First-principles data

compound & space group & case & method & remark & result & expt. \\
\hline
SnTi2Te3Se3 & P3m1 & on the lattice of SnPd2Te3Se3 & rev-vdW-DF2 & - & DOS within ~0.2 eV of E$_F$ 0.711 states/eV per atom & - \\
rhombohedral YGe$_3$O$_6$H$_3$ & R3m & at the lattice parameters of ScGe$_3$O$_6$H$_3$ & DFT (r2SCAN) & - & average electron effective mass 0.81 m_e & - \\
trigonal Nb$_4$Se$_3$S$_5$ & P3m1 & - & OFR2 & - & DOS within ~0.4 eV of E$_F$ 0.552 states/eV per atom & - \\
orthorhombic KAgO$_2$ & Pmmm & (001) biaxial strain, ε = -1% & HSE12 & - & theoretical smallest direct gap 3.399 eV & - \\
CrVO4-type GaPO$_4$ & - & at the lattice parameters of AlPO$_4$ & SCAN & - & theoretical smallest direct gap 4.699 eV & unstrained GaPO4 (P3121): band gap = 7.1 eV \\
orthorhombic Y$_4$BSeS$_2$ & Imma & Imma-ordered, unlike-pair fraction 62% & r²SCAN+SOC & - & theoretical band gap 0.00 eV & - \\
CSe2 & Pna21 & - & mBEEF & - & theoretical smallest direct gap 2.595 eV & - \\
cubic DyLi$_2$Pb & Fm$\bar{3}$m & - & DFT (PBEsol) & - & average Fermi velocity 0.758 10⁵ m/s; spin polarisation in the vicinity of the Fermi level -83.65 %; maximum local spin moment 4.510 μB & - \\
tetragonal CoAg$_2$Cu & P4/mmm & - & hybrid DFT (HSE06) & - & DOS within ~0.2 eV of E$_F$ 0.255 states/eV per atom; maximum local spin moment 2.321 μB & - \\
C14H20CuF12N2O2 & P2/c & at 1.5 GPa & PBEsol+SOC & - & net magnetic moment μ 0.02 Bohr magnetons per atom & - \\
γ-SeO$_2$ & Pmc2$_1$ & (001) biaxial strain, ε$_∥$ = -3%, ε$_⊥$ = 0 & r²SCAN+D3(BJ) & - & hole conductivity effective mass (directional harmonic mean) 2.419 m_e; E$_{strain}$ 10.98 meV/atom; average in-plane stress (tensile positive) -4.058 GPa & - \\
tetragonal Nb$_4$CrMoB$_4$ & P4/m & at the lattice parameters of Nb$_4$CrCuB$_4$ & MACE-MPA-0 (machine-learned potential) & - & single-crystal elastic constant C44 211.0 GPa; Poisson's ratio (Voigt–Reuss–Hill average) 0.287; speed of sound (longitudinal, polycrystalline) 8.648 km/s; polycrystalline transverse sound velocity 4.726 km/s; elastic Debye temperature θ$_D$ 695.4 K & - \\
trigonal Pb$_2$In$_2$S$_3$Po$_2$ & P$\bar{3}$m1 & - & rVV10 & doubtful: the cell is unstable against strain in DFT & single-crystal elastic constant C11 19.17 GPa; single-crystal elastic constant C12 56.01 GPa; single-crystal elastic constant C13 24.38 GPa; single-crystal elastic constant C33 51.08 GPa; single-crystal elastic constant C44 -10.37 GPa & - \\
monoclinic Mo$_3$S$_2$Se$_4$ & Cm & (001) biaxial strain, ε$_∥$ = +2.25%, ε$_⊥$ = 0 & SCAN+rVV10 & - & theoretical smallest direct gap 1.461 eV & - \\
tetragonal V$_5$Mn$_4$Cu & P4/mmm & at 3 GPa & DFT (r2SCAN) & - & relative volume variation -1.195 % & - \\
triclinic MgAgZn$_2$Se$_4$ & P1 & - & SevenNet-l3i5 (machine-learned potential) & - & configurational energy (I$\bar{4}$2m ordering taken as zero) 0.473 meV/atom & - \\
monoclinic Fe$_2$Pd$_2$Ni$_5$ & C2/m & (010) biaxial strain, ε = -1.5% & SevenNet-l3i5 (machine-learned potential) & - & E$_{strain}$ 3.203 meV/atom; average in-plane stress (tensile positive) -2.873 GPa & - \\
tetragonal Pb$_2$RuTaO$_6$ & P4/mmm & at 5 GPa & DFT (r2SCAN) & - & relative volume variation -2.413 % & - \\
cubic Co$_{11}$Si$_5$ & Pm$\bar{3}$m & - & DFT (r2SCAN) & - & mean atomic volume 10.6 A^3/atom & - \\
rhombohedral Sc$_6$TeO$_{12}$ & R$\bar{3}$ & - & evGW@r²SCAN & - & lowest photon energy hν with α ≥ 10 μm⁻¹ 7.590 eV; reflectance at 589 nm 9.873 %; index of refraction n for 589 nm light 1.916; k at 589 nm 0.000; index of refraction n for 193 nm light 2.265; k at 193 nm 0.000 & - \\
monoclinic Ba$_3$Cu$_2$P$_4$ & C2/m & at the lattice parameters of Ba$_3$Ag$_2$P$_4$ & HISS & - & theoretical band gap 0.00 eV & - \\
312 MAX phase Hf$_3$SnC$_2$ & - & - & PET-MAD-S 1.6 (machine-learned potential) & - & single-crystal elastic constant C44 116.0 GPa; Poisson's ratio (Voigt–Reuss–Hill average) 0.197; speed of sound (longitudinal, polycrystalline) 4.910 km/s; polycrystalline transverse sound velocity 3.016 km/s; elastic Debye temperature θ$_D$ 395.9 K & - \\
HfAlGa2 & P4/mmm & - & MACE-MPA-0 (machine-learned potential) & - & lowest Γ-point phonon frequency excluding acoustic modes (imaginary reported as negative) 101.6 cm^-1 & - \\
orthorhombic TiCo$_2$Zn$_3$ & Cmmm & - & DFT (PBEsol) & - & mean atomic volume 12.5 A^3/atom & - \\